{"compound": "Zr2TiVSi4", "space_group": "Pmmm", "system": "at 7.5 GPa", "method": "PBE", "longest distance from Ti to its first shell of neighbours [Å]": 2.866, "change in volume [%]": -5.249}
{"compound": "KAg2PS4", "space_group": "#121", "system": "P = 2 GPa", "method": "PBEsol", "volume [Å³/atom]": 21, "observed": "KAg2PS4 (I-42m) at ambient pressure: volume = 22.56 Å³/atom (diffraction)"}
{"compound": "MnCrGe2", "space_group": "Fm-3m", "method": "LDA", "volume [Å³/atom]": 12}
{"compound": "HfSi2O6", "space_group": "#21", "system": "-2.4% equibiaxial strain in (100), other strain components zero", "method": "PBEsol", "remark": "doubtful", "hole mass (harmonic mean over directions) [m_e]": 1.775}